Calculated properties

Within r2SCAN, tetragonal CaPt2ZnGe (calcium platinum zinc germanide) (P4/nmm, #129) is found to have a theoretical density of 10.23 g/cc, a mean distance to the closest neighbouring atom of 2.616 Å, a unit-cell edge length a of 4.131 Å, a cell parameter along the c axis of 10.81 Å and a ⟨dNN⟩ (Ge site, 5-fold coordination) of 2.497 Å. Sr2CoWO6 (Fm-3m) (+1.6% biaxial strain in the (001) plane) was studied in PBEsol, where its theoretical density equals 6.903 g/cc, its mean distance to the closest neighbouring atom equals 2.101 Å, its shortest center-to-vertex distance in the Sr coordination polyhedron equals 2.783 Å, its maximum distance from Sr to its first-shell neighbors equals 2.824 Å and its relative change in the (001) interplanar spacing equals -1.400 %. Within r²SCAN+D3(BJ), orthorhombic ScB3N4 (Imm2, #44) is found to have a theoretical density of 2.631 g/cc, a mean distance to the closest neighbouring atom of 1.517 Å, a unit-cell edge length a of 2.649 Å, a lattice constant b of 12.49 Å, a cell parameter along the c axis of 5.092 Å and a ⟨dNN⟩ (Sc site, 3-fold coordination) of 1.843 Å. tetragonal Mg-Cu compound Mg2Cu (P4/mmm, #123) was studied in r2SCAN, where its theoretical density equals 3.138 g/cc, its mean distance to the closest neighbouring atom equals 2.688 Å, its unit-cell edge length a equals 4.535 Å, its cell parameter along the c axis equals 2.886 Å and its d_min(Cu–any atom) equals 2.688 Å. monoclinic LiBi4Ta3O14 (lithium bismuth tantalum oxide) (C2/c, #15) was studied in r2SCAN, where its theoretical density equals 8.954 g/cc, its mean distance to the closest neighbouring atom equals 2.009 Å, its unit-cell edge length a equals 13.06 Å, its lattice constant b equals 7.628 Å, its cell parameter along the c axis equals 12.23 Å and its β (conventional cell) equals 101.6 degrees. Experimentally, it has a = 13.016, b = 7.583, c = 12.226 Å (diffraction, on the paper's own axes). monoclinic PbGe2Br6 (C2/m, #12) was studied in r2SCAN, where its theoretical density equals 3.267 g/cc, its mean distance to the closest neighbouring atom equals 2.595 Å, its unit-cell edge length a equals 14.93 Å, its lattice constant b equals 8.675 Å, its cell parameter along the c axis equals 6.831 Å and its β (conventional cell) equals 107.1 degrees. monoclinic Cu-In-Bi compound Cu4In3Bi (C2/c, #15) was studied in r2SCAN, where its theoretical density equals 8.755 g/cc, its mean distance to the closest neighbouring atom equals 2.594 Å, its unit-cell edge length a equals 8.439 Å, its lattice constant b equals 14.43 Å, its cell parameter along the c axis equals 6.556 Å and its β (conventional cell) equals 129.9 degrees. Within r2SCAN, cubic molybdenum diphosphide (Pa-3, #205) is found to have a theoretical density of 4.811 g/cc, a mean distance to the closest neighbouring atom of 2.297 Å, a unit-cell edge length a of 6.018 Å and a d_min(Mo–any atom) of 2.542 Å. tetragonal Cd2OSe (P4/nmm, #129) was studied in r2SCAN, where its theoretical density equals 6.985 g/cc, its mean distance to the closest neighbouring atom equals 2.337 Å, its unit-cell edge length a equals 4.286 Å, its cell parameter along the c axis equals 8.279 Å and its average Cd-site bond length (first coordination sphere) equals 2.257 Å. Within PBEsol, cubic Ni8N (nickel nitride) (Fm-3m, #225) (+0.5% [001] uniaxial strain) is found to have a theoretical density of 8.892 g/cc, a mean distance to the closest neighbouring atom of 1.984 Å, a shortest center-to-vertex distance in the N coordination polyhedron of 1.831 Å, a maximum distance from N to its first-shell neighbors of 1.835 Å and an avg. transverse strain εT of -0.189 %. rhombohedral FeCoF6 (iron cobalt fluoride) (R-3, #148) was studied in r2SCAN, where its theoretical density equals 3.811 g/cc, its mean distance to the closest neighbouring atom equals 1.911 Å, its unit-cell edge length a equals 5.131 Å, its cell parameter along the c axis equals 13.12 Å and its ⟨dNN⟩ (Fe site, 6-fold coordination) equals 1.918 Å. monoclinic Ni-Fe compound Ni2Fe (P2/m, #10) was studied in PBEsol, where its theoretical density equals 8.991 g/cc, its mean distance to the closest neighbouring atom equals 2.443 Å, its unit-cell edge length a equals 4.292 Å, its lattice constant b equals 2.467 Å, its cell parameter along the c axis equals 6.045 Å and its β (conventional cell) equals 90.63 degrees. In experiments on Ni2Fe (awaruite, Pm-3m), the density is 8.1 g/cm³ (natural mineral, specific gravity, minor Co, S and SiO2). rhombohedral SrZnGe2O6 (R-3, #148) was studied in HSE06, where its theoretical density equals 4.957 g/cc, its mean distance to the closest neighbouring atom equals 1.957 Å, its unit-cell edge length a equals 5.042 Å, its cell parameter along the c axis equals 18.00 Å and its ⟨dNN⟩ (Ge site, 3-fold coordination) equals 1.868 Å. Within PBEsol, hexagonal FeIrAs (iron iridium arsenide) (P-62m, #189) is found to have a theoretical density of 12.70 g/cc, a mean distance to the closest neighbouring atom of 2.401 Å, a unit-cell edge length a of 6.290 Å, a cell parameter along the c axis of 3.698 Å and a ⟨dNN⟩ (Ir site, 12-fold coordination) of 2.712 Å. Within HSE06+D3, triclinic Pb4H6Cl10Si4 (P-1, #2) (at p = 4.5 GPa) is found to have a theoretical density of 4.497 g/cc, a mean distance to the closest neighbouring atom of 1.917 Å, a shortest center-to-vertex distance in the Pb coordination polyhedron of 1.738 Å, a maximum distance from Pb to its first-shell neighbors of 1.752 Å and a ΔV/V0 of -28.02 %. Within r2SCAN, rhombohedral W-Mo-Pt compound W2MoPt (R-3m, #166) is found to have a theoretical density of 17.32 g/cc, a mean distance to the closest neighbouring atom of 2.764 Å, a unit-cell edge length a of 2.764 Å, a cell parameter along the c axis of 28.63 Å and a ⟨dNN⟩ (Pt site, 12-fold coordination) of 2.787 Å. tetragonal V-Mo-Sn compound VMo5Sn2 (P-4m2, #115) was studied in r2SCAN, where its theoretical density equals 9.780 g/cc, its mean distance to the closest neighbouring atom equals 2.603 Å, its unit-cell edge length a equals 5.088 Å, its cell parameter along the c axis equals 5.037 Å and its ⟨dNN⟩ (Sn site, 12-fold coordination) equals 2.835 Å. cubic Ba2RuCdO6 (barium ruthenium cadmium oxide) (Fm-3m, #225) was studied in r2SCAN, where its theoretical density equals 6.772 g/cc, its mean distance to the closest neighbouring atom equals 2.152 Å, its unit-cell edge length a equals 8.305 Å and its ⟨dNN⟩ (Cd site, 6-fold coordination) equals 2.238 Å. Within r2SCAN, PtNi2Al3 (P4/mmm) is found to have a theoretical density of 8.617 g/cc, a mean distance to the closest neighbouring atom of 2.514 Å, a unit-cell edge length a of 2.935 Å, a cell parameter along the c axis of 8.799 Å and a ⟨dNN⟩ (Pt site, 14-fold coordination) of 2.773 Å. Within rev-vdW-DF2, NbMo2Se4Te2 (P3m1) is found to have a theoretical density of 6.839 g/cc, a mean distance to the closest neighbouring atom of 2.628 Å, a unit-cell edge length a of 3.423 Å, a cell parameter along the c axis of 20.48 Å and a ⟨dNN⟩ (Nb site, 6-fold coordination) of 2.602 Å. monoclinic C5H8Se3 (C2/c, #15) was studied in HSE06+D3, where its theoretical density equals 2.344 g/cc, its mean distance to the closest neighbouring atom equals 1.275 Å, its unit-cell edge length a equals 11.79 Å, its lattice constant b equals 8.132 Å, its cell parameter along the c axis equals 9.432 Å and its β (conventional cell) equals 107.0 degrees. rhombohedral Ti-Nb-Co-Pt compound TiNb3Co7Pt (R3m, #160) was studied in PBEsol, where its theoretical density equals 10.25 g/cc, its mean distance to the closest neighbouring atom equals 2.445 Å, its unit-cell edge length a equals 4.705 Å, its cell parameter along the c axis equals 23.68 Å and its ⟨dNN⟩ (Pt site, 6-fold coordination) equals 2.471 Å. rhombohedral PbHfS3 (lead hafnium sulfide) (R3c, #161) was studied in HSE06, where its theoretical density equals 6.732 g/cc, its mean distance to the closest neighbouring atom equals 2.582 Å, its unit-cell edge length a equals 6.919 Å, its cell parameter along the c axis equals 17.20 Å and its d_min(Pb–any atom) equals 2.951 Å. As measured, PbHfS3 (orthorhombic, Pnma) has a density of 6.84 g/cm³ (X-ray density). Within r2SCAN, SrCoNiP2 (F222) (F222 order) is found to have a theoretical density of 5.322 g/cc, a mean distance to the closest neighbouring atom of 2.398 Å, a unit-cell edge length a of 5.370 Å, a lattice constant b of 11.34 Å and a cell parameter along the c axis of 16.43 Å. Within r²SCAN+rVV10, WPt4S7Se3 (P3m1) is found to have a theoretical density of 8.013 g/cc, a mean distance to the closest neighbouring atom of 2.424 Å, a unit-cell edge length a of 3.544 Å, a cell parameter along the c axis of 27.16 Å and a ⟨dNN⟩ (W site, 6-fold coordination) of 2.521 Å. tetragonal Cr-Co compound Cr3Co4 (I4/mmm, #139) was studied in r2SCAN, where its theoretical density equals 8.211 g/cc, its mean distance to the closest neighbouring atom equals 2.424 Å, its unit-cell edge length a equals 2.838 Å, its cell parameter along the c axis equals 19.67 Å and its ⟨dNN⟩ (Co site, 14-fold coordination) equals 2.614 Å. Within r2SCAN, LaCoPtSi2 (P4/nmm) is found to have a theoretical density of 8.644 g/cc, a mean distance to the closest neighbouring atom of 2.549 Å, a unit-cell edge length a of 4.211 Å, a cell parameter along the c axis of 9.728 Å and a ⟨dNN⟩ (Co site, 4-fold coordination) of 2.353 Å. cubic Zr-In-Bi compound Zr6InBi (Pm-3, #200) was studied in r2SCAN, where its theoretical density equals 7.923 g/cc, its mean distance to the closest neighbouring atom equals 2.888 Å, its unit-cell edge length a equals 5.673 Å and its ⟨dNN⟩ (Zr site, 14-fold coordination) equals 3.297 Å. rhombohedral Na-Zn-Bi compound Na4ZnBi2 (R-3m, #166) was studied in HSE06, where its theoretical density equals 3.962 g/cc, its mean distance to the closest neighbouring atom equals 2.966 Å, its unit-cell edge length a equals 5.503 Å, its cell parameter along the c axis equals 27.58 Å and its average Bi-site bond length (first coordination sphere) equals 2.570 Å. Within r2SCAN, tetragonal Li-Mn-Pd compound Li4MnPd5 (P4/mmm, #123) (remark: not the ground state) is found to have a theoretical density of 7.612 g/cc, a mean distance to the closest neighbouring atom of 2.579 Å, a unit-cell edge length a of 2.992 Å, a cell parameter along the c axis of 14.98 Å and an average Li-site bond length (first coordination sphere) of 2.732 Å. Within PBEsol, K2Au4AsP (P1) is found to have a theoretical density of 6.515 g/cc, a mean distance to the closest neighbouring atom of 2.662 Å, a unit-cell edge length a of 7.987 Å, a lattice constant b of 8.535 Å and a cell parameter along the c axis of 12.78 Å. Within HSE06, monoclinic Hg3Zn2S5 (mercury zinc sulfide) (Cm, #8) is found to have a theoretical density of 6.336 g/cc, a mean distance to the closest neighbouring atom of 2.414 Å, a unit-cell edge length a of 13.43 Å, a lattice constant b of 4.026 Å, a cell parameter along the c axis of 9.922 Å and a β (conventional cell) of 119.3 degrees.